Computed values

WIF₂ (Cmcm, no. 63) | r2SCAN+U+rVV10 | ΔHf -1.60 eV/atom
SrLaO2Br (Cmcm) | r2SCAN+D3 | magnetic moment per atom 0.00 μB per atom
LiMn6Ge4Si2 (P6/mmm) | DFT (PBE) | calculated density 6.35 g/cm3 | formation energy ΔEcp relative to the most competing phases 45 meV per atom | atomization energy per atom 3.99 eV/atom | density of states at the Fermi energy 0.62 per eV per atom
K₂URuO₆ (Fm3̄m, no. 225) | DFT (r2SCAN) | highest magnetic moment on any atom 1.07 μB | magnetisation μ0M 0.00 T | abs(P(EF)) 0.0 % | lowest energy among non-FM spin configurations, referenced to FM -40.1 meV per magnetic atom
Sb₄TeSe₂ (R3̄m, no. 166) | r2SCAN+D4 | ΔHf -0.13 eV/atom
Rb₃Co₂O₅ (Cm, no. 8) | r2SCAN+U | calculated density 3.41 g/cm3 | formation energy ΔEcp relative to the most competing phases 51 meV per atom
KAlO2 (P212121) | DFT (r2SCAN) | formation energy ΔEcp relative to the most competing phases -147 meV per atom
P (Pm3̄m, no. 221) | r2SCAN, harmonic | softest cell-doubling zone-boundary phonon in r2SCAN (imaginary frequencies given as negative) -266 cm^-1 | wavenumber of the largest imaginary mode at the r²SCAN level (written as negative, 0 if absent) -266 cm^-1 | maximum phonon energy ħω_max (r²SCAN) 369 cm^-1
K₂Mn₅S₆ (F222, no. 22) | DFT (r2SCAN) | magnetic moment per atom 0.38 μB per atom
ClF3 (Imm2) | diffusion Monte Carlo on cohesion (with LDA's fixed nodes, against r2SCAN+rVV10) | DMC correction to E_coh -0.26 eV/atom
LaSnAsP (P4/nmm, no. 129), spin polarization neglected | DFT (r2SCAN) | ΔHf -0.86 eV/atom
V₂Ni₃Sb₃ (Imm2, no. 44) | r2SCAN+rVV10 | ΔHf -0.25 eV/atom
BaSrTiGeO₆ (R3m, no. 160) | DFT (r2SCAN) | shear modulus 119 GPa | Young's modulus 293 GPa
Rb3LuBr6 (R3) | r2SCAN0 | calculated VBM–CBM gap 6.67 eV
CuIn₈Sn (P4/mmm, no. 123) | DFT (r2SCAN) | cell volume per atom 24.7 Å3/atom
NH4SiBr3 (R3m) | r2SCAN+D4 | ΔHf -0.51 eV/atom
Zr₃N₄ (P6₃/m, no. 176) | DFT (PBE) | cell volume per atom 17.3 Å3/atom [experiment: Zr3N4 (I-43d): volume = 10.94 Å³/atom (diffraction)]
FeCo₃P₂ (P4mm, no. 99) | DFT (r2SCAN) | calculated VBM–CBM gap 0.00 eV
MgMn₄Al₈ (I4/mmm, no. 139) | DFT (r2SCAN) | cell volume per atom 15.1 Å3/atom
ZnBr₂ (R3̄m, no. 166) | r2SCAN+rVV10 | shear modulus 13 GPa | Young's modulus 33 GPa
YPb (P4/mmm, no. 123) | DFT (r2SCAN) | cell volume per atom 28.0 Å3/atom
TmMg₄Tl₅ (P4/m, no. 83) | DFT (r2SCAN) (remark: 4f moments left out) | magnetic moment per atom 0.00 μB per atom
Hf2BTe (P63/mmc) | DFT (r2SCAN) | magnetic moment per atom 0.00 μB per atom
MgZr₅V₄F₃₀ (R3̄, no. 148) | r2SCAN+U | calculated density 3.19 g/cm3